PBEsol gives KNa4Cl5 (space group R-3m) (remark: without LO-TO splitting) a highest Γ-point phonon frequency of 238 cm-1. PET-OMat-S (machine-learned potential) gives CoAl4 (space group R-3m) (remark: without LO-TO splitting) a highest Γ-point phonon frequency of 354 cm-1. PET-OMat-S (machine-learned potential) predicts that Lu1 O4 W1 (space group Cmmm) (remark: without LO-TO splitting) has a highest Γ-point phonon frequency of 785 cm-1. PBEsol gives gamma-TaNO (uniaxial [001] strain of -3%) (remark: without LO-TO splitting) a highest Γ-point phonon frequency of 954 cm-1. Experimentally, unstrained TaNO (P21/c) has a highest zone-centre phonon of 835 cm⁻¹ (powder, Raman at ambient conditions). r2SCAN gives F6 Hf1 Mg1 (space group R-3) (remark: without LO-TO splitting) a highest Γ-point phonon frequency of 668 cm-1. PET-OMAD-S (machine-learned potential) predicts that Al2 Ta1 Ti1 (space group Pmmm) (remark: without LO-TO splitting) has a highest Γ-point phonon frequency of 327 cm-1. MACE-MPA-0 (machine-learned potential) predicts that Hg7 Sn1 (space group Fm-3m) (remark: without LO-TO splitting) has a highest Γ-point phonon frequency of 66 cm-1. MACE-MPA-0 (machine-learned potential) gives Co1 Ge2 Zr1 (space group P4/nmm) (remark: without LO-TO splitting) a highest Γ-point phonon frequency of 294 cm-1.